Computed values

We ran OFR2 on intermetallic Sc8Ni6InSn in P2/m, No. 10 (remark: doubtful: it includes the strain energy of another functional's geometry) and found that its enthalpy of mixing ΔH_mix from the R-3m end members Sc4Ni3In and Sc4Ni3Sn is -0.935 meV atom⁻¹.
When ZrPt8 (I4/mmm) is measured, a = 8.413, c = 3.955 Å (polycrystal, X-ray diffraction at room temperature). We ran DFT-r2SCAN on intermetallic ZrPt8 in I4/mmm, No. 139 and found that its a is 8.449 Å, its c is 3.974 Å, its crystallographic density Dx is 19.34 g/cc, its average nearest-neighbour interatomic distance is 2.797 Å and its average distance between Pt and its 12 nearest neighbours is 2.816 Å.
We ran DFT-PBEsol on a neutral missing oxygen atom (next to 2 Hf) in Ba3Hf2VO9 (barium hafnium vanadium oxide) in P-3m1, No. 164 (30-atom host supercell) and found that its spin polarization P close to the Fermi level is 92.54 %, its total magnetic moment per cell is 3.997 μ_B and its maximum spin magnetic moment on a single atom is 1.183 μ_B.
When intermetallic Ru5AuGa6(001) in Immm, No. 71 (6.4 Å thick film) is calculated with TM (remark: doubtful: it includes the strain energy of another functional's geometry), the surface energy is 2.2 J/m².
Experiment gives UOSe (P4/nmm) an ordered moment of 2.21 μB (for U, 4.2 K). We ran DFT-PBEsol on UOSe in P4/nmm and found that its maximum spin magnetic moment on a single atom is 1.622 μ_B.
We ran DFT-r2SCAN on the (110) surface of YHf4Co5 in P4/mmm (8.9 Å film) and found that its electronic DOS in a window of about ±0.2 eV centered on the Fermi energy is 0.648 states/eV per atom, its spin polarization P close to the Fermi level is -4.66 % and its maximum spin magnetic moment on a single atom is 1.343 μ_B.
We ran mBEEF on Y3Fe4B4C3 in I4/mmm (remark: doubtful: it includes the strain energy of another functional's geometry) and found that its formation energy per atom is -0.4 eV atom⁻¹.
When a silver-on-copper substitution in intermetallic Rh3Cu in I4/mmm, No. 139 (1 of 8 replaced) is calculated with BEEF-vdW (remark: doubtful: it includes the strain energy of another functional's geometry), the energy of substitution is 0.9 eV.
When Ga5P4Sb(010) in Cm, No. 8 (5.9 Å thick film) is calculated with DFT-HSE06, the calculated minimum direct band gap is 1.281 eV.
We ran DFT-r2SCAN on intermetallic Cu8In(100) in I4/mmm, No. 139 (7.8 Å thick film) and found that its average nearest-neighbour interatomic distance is 2.451 Å, its film thickness (nucleus to nucleus) is 6.271 Å and its smallest interatomic separation is 2.367 Å.
We ran DFT-r2SCAN on intermetallic MoPd9Ag2 in P4/mmm, No. 123 and found that its electronic DOS in a window of about ±0.4 eV centered on the Fermi energy is 0.915 states/eV per atom.
We ran DFT (LDA) on AgTeO3 in P2_1/m, No. 11 and found that its calculated widest band gap in the vicinity of the Fermi level is 1.299 eV and its calculated E_LUMO − E_HOMO is 1.299 eV.
In the lab, ZnMoO4 (P2/c) shows an optical gap of 3.17 eV (at an unstated temperature, by optical absorption, on a powder of microcrystals). We ran HISS on zinc molybdenum oxide in P2/c, No. 13 and found that its calculated E_gap is 4.4 eV.
When a (100)-oriented surface of PbSn4S5 (lead tin sulfide) in I4, No. 79 (4.6 Å thick film) is calculated with DFT-HSE06, the valence band maximum below the vacuum level is 4.9 eV.
We ran MACE-MPA-0 (machine-learned potential) on the (100) surface of CrCo5 in C2/m (14.7 Å film) and found that its surface energy is 2.6 J/m².
When ScBiSb2Se6 in Cm, No. 8 is calculated with DFT (LDA), the softest optical mode frequency at q = 0 (negative if unstable) is 49.58 cm⁻¹.